DFT results

[r2SCAN+rVV10] rubidium hydroxide in Cmc2_1: volume = 15.2 Å³/atom
[PBE] SrV2P2 in I4/mmm: volume = 18.4 Å³/atom
[r2SCAN] ScCoSi in P6_3/mmc: volume = 14.7 Å³/atom
[r2SCAN+rVV10] Na2Pb2S3 in R-3m: volume = 25.8 Å³/atom
[r2SCAN+U] Mn4OF6 in P4_2/nmc: volume = 12.0 Å³/atom
[r2SCAN] YScCu2Zn in P4_2/mnm: volume = 18.4 Å³/atom
[r2SCAN+rVV10] rubidium auride in Pm-3m: volume = 32.7 Å³/atom; vs measured: volume 34.64 Å³/atom (diffraction)
[r2SCAN] tricobalt tetrasulfide in C2/m: volume = 14.6 Å³/atom; vs measured: Co3S4 (Fd-3m): volume 14.84 Å³/atom (diffraction)